{"compound": "Pb₃ZnO₄", "space_group": "P4mm, tetragonal", "system": "under uniaxial strain of -0.5% in the [100] direction", "method": "r2SCAN+rVV10", "atomic volume [Å³/atom]": 17.9}
{"compound": "MoTaSiN", "space_group": "R3m, rhombohedral", "system": "at p = 1.5 GPa", "method": "SCAN", "DOS within ~0.2 eV of EF [states/eV per atom]": 0.451, "average Fermi velocity [10⁵ m/s]": 3.877}
{"compound": "antifluorite Na₂O", "system": "under uniaxial strain of +1.2% in the [111] direction", "method": "GW (G0W0@PBE)", "computed direct band gap [eV]": 3.442}
{"compound": "Sr2ScTaO6", "space_group": "P4/mmm", "method": "PBE", "E_form [eV per atom]": -3.15}
{"compound": "Ni2Si", "space_group": "Fm-3m", "method": "PBE", "DOS within ~0.2 eV of EF [states/eV per atom]": 0.714, "average Fermi velocity [10⁵ m/s]": 4.299}
{"compound": "Co₃Fe", "space_group": "Pm-3m, cubic", "method": "EAM (force field)", "atomic volume [Å³/atom]": 11.3}
{"compound": "ordered GeS₀.₅Te₀.₅", "space_group": "Cm, monoclinic", "system": "-2.25% biaxial strain in (100), no Poisson relaxation", "method": "GLLB-SC", "computed direct band gap [eV]": 0.457}
{"compound": "B20 MnSi", "method": "rev-vdW-DF2", "computed VBM–CBM gap [eV]": 0.00, "experiment": "band gap = 0 eV (a metal, no gap)"}
{"compound": "Ge₇C", "space_group": "Amm2, orthorhombic", "method": "PW91", "DOS within ~0.2 eV of EF [states/eV per atom]": 0.148}
{"compound": "ordered PbTe₀.₅S₀.₅", "space_group": "P4/mmm, tetragonal", "system": "shear strain of +1.8% between the [110] and [001] directions", "method": "PET-OMAD-S (machine-learned potential)", "wavenumber of the lowest-lying optical phonon at the Brillouin zone centre (negative if imaginary) [cm-1]": -77.35}
{"compound": "fluorite HfO₂", "method": "LDA", "remark": "without LO-TO splitting", "top zone-centre optical mode [cm-1]": 606, "experiment": "HfO2 (P21/c): highest zone-centre phonon = 773 cm⁻¹ (Raman scattering)"}
{"compound": "RuTi", "space_group": "Pm-3m", "system": "on the lattice of RuZr", "method": "r2SCAN", "DOS within ~0.2 eV of EF [states/eV per atom]": 0.239, "average Fermi velocity [10⁵ m/s]": 5.209}
{"compound": "Pt2MnSe3", "space_group": "P-3m1", "method": "r2SCAN", "DOS within ~0.4 eV of EF [states/eV per atom]": 0.266, "spin polarisation near the Fermi level [%]": -31.77, "maximum site-projected spin moment [Bohr magnetons]": 4.257}
{"compound": "Ti₂SrBaO₆", "space_group": "I4mm, tetragonal", "system": "(001) in-plane biaxial strain of +1.2%", "method": "MACE-MPA-0 (machine-learned potential)", "atomic volume [Å³/atom]": 13.0}
{"compound": "ZrHfPb₂O₆", "space_group": "P4/mmm, tetragonal", "method": "LDA", "E_form [eV per atom]": -2.86}
{"compound": "Cu₅In₃O₄", "space_group": "C2/m, monoclinic", "method": "PBE", "atomic volume [Å³/atom]": 17.1}
{"compound": "V₂Nb₃CN₄", "space_group": "Amm2, orthorhombic", "method": "LDA (VWN)", "DOS within ~0.2 eV of EF [states/eV per atom]": 0.425}
{"compound": "MoSeTe", "system": "sheet", "method": "PBEsol", "electron affinity χ [eV]": 3.84}
{"compound": "SnFeCu₂S₄", "space_group": "Fmm2, orthorhombic", "method": "PBE", "net spin moment [μB/atom]": 0.00}
{"compound": "MoIrO₅", "space_group": "Amm2, orthorhombic", "system": "(001) in-plane biaxial strain of +2.4%", "method": "LDA", "DOS within ~0.2 eV of EF [states/eV per atom]": 0.303, "E_strain [meV atom⁻¹]": 26.28, "mean in-plane stress σ∥ (positive = tensile) [GPa]": 12.98}
{"compound": "WO3", "space_group": "Pm-3m", "system": "-0.8% biaxial strain in the (110) plane", "method": "PET-OMat-S (machine-learned potential)", "E_strain [meV atom⁻¹]": 2.417, "mean in-plane stress σ∥ (positive = tensile) [GPa]": -3.429}
{"compound": "AlRbH₄", "space_group": "I-4m2, tetragonal", "method": "vdW-DF2", "remark": "doubtful: it includes the strain energy of another functional's geometry", "E_form [eV per atom]": -0.46}
{"compound": "TiTaSi₂", "space_group": "R-3m, rhombohedral", "system": "lattice parameters set to WTiSi₂ values", "method": "LDA", "DOS within ~0.2 eV of EF [states/eV per atom]": 0.557, "average Fermi velocity [10⁵ m/s]": 4.187}
{"compound": "K₃S₂O", "space_group": "P3, trigonal", "system": "(0001) in-plane biaxial strain of +0.8%", "method": "SevenNet-l3i5 (machine-learned potential)", "atomic volume [Å³/atom]": 27.3}